Benchmark for type-I clathrate Ba4Au3Ge20

### Poisson's ratio
| source | value | notes |
|---|---|---|
| r²SCAN | 0.3 | calculated |
| experiment | 0.26 | 298 K, resonant ultrasound spectroscopy |

### Debye temperature
| source | value | notes |
|---|---|---|
| vdW-DF2 | 148 K | calculated |
| LDA | 234 K | calculated |
| r2SCAN+D3 | 249 K | calculated |
| revPBE | 207 K | calculated |
| GGA-PBEsol | 227 K | calculated |
| GGA-PBE | 213 K | calculated |
| PBE+D3 | 222 K | calculated |
| BLYP | 178 K | calculated |
| r²SCAN | 245 K | calculated |
| r2SCAN+rVV10 | 248 K | calculated |
| revPBE+D3 | 224 K | calculated |
| RPBE | 205 K | calculated |
| experiment | 249 K | type-I clathrate, calorimetric, heat capacity |
| experiment | 251 K | type-I clathrate, diffraction, powder XRD ADPs |
| experiment | 235 K | type-I clathrate, diffraction, single-crystal XRD ADPs |

### Young's modulus
| source | value | notes |
|---|---|---|
| r2SCAN+rVV10 | 82 GPa | calculated |
| r²SCAN | 78.9 GPa | calculated |
| experiment | 70 GPa | 298 K, resonant ultrasound spectroscopy |

### Lattice constant a
| source | value | notes |
|---|---|---|
| PBE0 | 10.84 Å | calculated |
| LDA | 10.67 Å | calculated |
| vdW-DF-cx | 10.81 Å | calculated |
| r2SCAN+D4 | 10.8 Å | calculated |
| BLYP | 11.25 Å | calculated |
| GGA-PBE | 10.97 Å | calculated |
| MS2 | 10.75 Å | calculated |
| revPBE+D3 | 10.8 Å | calculated |
| HSE06 | 10.85 Å | calculated |
| r²SCAN | 10.84 Å | calculated |
| r2SCAN+rVV10 | 10.79 Å | calculated |
| GGA-PBEsol | 10.78 Å | calculated |
| SCAN | 10.79 Å | calculated |
| LAK | 11.04 Å | calculated |
| experiment | 10.797 Å | clathrate type I, 298 K |
| experiment | 10.799 Å | diffraction |

### Volume
| source | value | notes |
|---|---|---|
| GGA-PBE | 24.43 Å³/atom | calculated |
| r²SCAN | 23.58 Å³/atom | calculated |
| revPBE | 25 Å³/atom | calculated |
| PBE0 | 23.58 Å³/atom | calculated |
| B3LYP | 25.09 Å³/atom | calculated |
| r2SCAN+D3 | 23.2 Å³/atom | calculated |
| SCAN | 23.24 Å³/atom | calculated |
| LDA | 22.5 Å³/atom | calculated |
| GGA-PBEsol | 23.19 Å³/atom | calculated |
| r2SCAN+D4 | 23.34 Å³/atom | calculated |
| HSE06 | 23.65 Å³/atom | calculated |
| r2SCAN+rVV10 | 23.26 Å³/atom | calculated |
| rVV10 | 25.05 Å³/atom | calculated |
| BLYP | 26.34 Å³/atom | calculated |
| experiment | 23.32 Å³/atom | diffraction |